DFT results

Ga5As4Sb (R3m), at a pressure of 1.5 GPa / PET-OMAD-S (machine-learned potential) (remark: without LO-TO splitting) / highest Γ-point phonon frequency 266 1/cm
Cu3Sn (P63/mmc), (0001) in-plane biaxial strain of -2% / PET-OMAD-S (machine-learned potential) (remark: without LO-TO splitting) / highest Γ-point phonon frequency 214 1/cm
In2Si2O7 (C2/m) / PET-MAD-S 1.6 (machine-learned potential) (remark: without LO-TO splitting) / highest Γ-point phonon frequency 1123 1/cm; vs experiment: highest zone-centre phonon 1175 cm⁻¹ (infrared spectroscopy)
ScNbCo4 (F-43m), +1% biaxial strain in the (110) plane / DFT-PBEsol (remark: without LO-TO splitting) / highest Γ-point phonon frequency 344 1/cm
KSbS2 (C2/c), uniaxial strain ε = +0.75% along [010] / DFT-r2SCAN (remark: without LO-TO splitting) / highest Γ-point phonon frequency 335 1/cm
In2ZrTi (P4mm) / DFT-PBEsol (remark: without LO-TO splitting) / highest Γ-point phonon frequency 216 1/cm
CaPdAg4 (F-43m), (111) in-plane biaxial strain of +1% / DFT-r2SCAN (remark: without LO-TO splitting) / highest Γ-point phonon frequency 251 1/cm
RbNa4CuO2Se (P4/mmm) / HSE12 (remark: without LO-TO splitting) / highest Γ-point phonon frequency 664 1/cm
AgNCO (P21/m), (001) in-plane biaxial strain of +1% / DFT (LDA) (remark: without LO-TO splitting) / highest Γ-point phonon frequency 2268 1/cm; vs experiment: unstrained AgNCO (P21/m): highest zone-centre phonon 2152 cm⁻¹ (powder, FT-IR absorption)
CO2 (R-3m), at 1.5 GPa / HSE06+D3 (remark: without LO-TO splitting) / highest Γ-point phonon frequency 2408 1/cm; vs experiment: CO2 (alpha-CO2 (cubic), Pa-3): highest zone-centre phonon 2344 cm⁻¹ (film, 65 K, infrared transmission spectroscopy)
magnesium sesquicarbide (Mg2C3) (C2/m), (100) in-plane biaxial strain of -1.5% / HISS (remark: without LO-TO splitting) / highest Γ-point phonon frequency 1776 1/cm
MgYZnGa (F-43m), lattice fixed to that of MgYAuGa / DFT-HSE06 (remark: without LO-TO splitting) / highest Γ-point phonon frequency 207 1/cm
Li2TeIBr5 (Cm), -1% uniaxial strain along [100] / r2SCAN+D3(BJ) (remark: without LO-TO splitting) / highest Γ-point phonon frequency 273 1/cm
RuCu (Amm2) / SevenNet-l3i5 (machine-learned potential) (remark: without LO-TO splitting) / highest Γ-point phonon frequency 266 1/cm
Ir3Mg (Cmmm) / vdW-DF-cx (remark: without LO-TO splitting) / highest Γ-point phonon frequency 340 1/cm
SrAuCuGe2 (I-4m2), (001)-plane biaxial strain: +2.25%, cell clamped out of plane / DFT-HSE06 (remark: without LO-TO splitting) / highest Γ-point phonon frequency 206 1/cm
AgAlSe2 (P42/m) / DFT-r2SCAN (remark: without LO-TO splitting) / highest Γ-point phonon frequency 437 1/cm
MgNa2SnSSe3 (Cm), lattice fixed to that of MgAg2SnSSe3 / PET-OMat-S (machine-learned potential) (remark: without LO-TO splitting) / highest Γ-point phonon frequency 332 1/cm
CsKGaInCl6 (R3) / PET-MAD-S 1.6 (machine-learned potential) (remark: without LO-TO splitting) / highest Γ-point phonon frequency 254 1/cm
FeAlGe (P4/nmm) / DFT-PBEsol (remark: without LO-TO splitting) / highest Γ-point phonon frequency 361 1/cm
Li2O (Fm-3m), +2.4% biaxial strain in the (110) plane / DFT-r2SCAN (remark: without LO-TO splitting) / highest Γ-point phonon frequency 536 1/cm; vs experiment: unstrained Li2O (antifluorite, Fm-3m): highest zone-centre phonon 520 cm⁻¹ (powder, Raman spectroscopy)
CdPt5P (P4/mmm), lattice fixed to that of MgPt5P / DFT-r2SCAN (remark: without LO-TO splitting) / highest Γ-point phonon frequency 347 1/cm
Y2HfTi3Ir4 (C222), uniaxial strain ε = -1.6% along [100] / PET-OMAD-S (machine-learned potential) (remark: without LO-TO splitting) / highest Γ-point phonon frequency 327 1/cm
Rb2LaAgI6 (P-3m1) / DFT-PBEsol (remark: without LO-TO splitting) / highest Γ-point phonon frequency 152 1/cm
In2Al2SbAs3 (P-4m2) / DFT (LDA) (remark: without LO-TO splitting) / highest Γ-point phonon frequency 354 1/cm
BaSrBi2O2Te3 (Cm) / MACE-MPA-0 (machine-learned potential) (remark: without LO-TO splitting) / highest Γ-point phonon frequency 511 1/cm
KTaO3 (Pm-3m), -0.75% biaxial strain in the (110) plane / DFT-r2SCAN (remark: without LO-TO splitting) / highest Γ-point phonon frequency 561 1/cm; vs experiment: unstrained KTaO3 (Pm-3m): highest zone-centre phonon 546 cm⁻¹ (single crystal, 300 K, hyper-Raman scattering)
Nb2MoCo (P4/mmm), uniaxial strain ε = +2.4% along [001] / DFT-r2SCAN (remark: without LO-TO splitting) / highest Γ-point phonon frequency 242 1/cm
Nb5Fe (Cmmm), lattice fixed to that of V5Fe / DFT-r2SCAN (remark: without LO-TO splitting) / highest Γ-point phonon frequency 388 1/cm
Ga2Se2S (Cm) / rVV10 (remark: without LO-TO splitting) / highest Γ-point phonon frequency 325 1/cm
ZrNiCuSi2 (I-4m2) / DFT-r2SCAN (remark: without LO-TO splitting) / highest Γ-point phonon frequency 507 1/cm
Sc2NbGaC (P4/mmm) / PET-OMat-S (machine-learned potential) (remark: without LO-TO splitting) / highest Γ-point phonon frequency 630 1/cm